Formula	Space group	Functional	Result	measured
ReFe3N	No. 221	MACE-MPA-0 (machine-learned potential)	shear modulus (Hill average) 110.8 GPa; Young's modulus (Hill average) 279.4 GPa; elastic constant C11 352.8 GPa; elastic constant C12 115.3 GPa; elastic constant C44 105.8 GPa	-
rutile GeO2	No. 136	DFT (PBEsol)	shear modulus (Hill average) 133.5 GPa; Young's modulus (Hill average) 335.7 GPa; elastic constant C11 296.2 GPa; elastic constant C12 171.9 GPa; elastic constant C13 166.9 GPa	shear modulus 150.8 GPa (rutile structure, 298 K, isotropic average), Young's modulus 378 GPa (tetragonal), C11 337.2 GPa (single crystal, ultrasonics), C12 188.2 GPa (single crystal, ultrasonics), C13 187.4 GPa (single crystal, ultrasonics)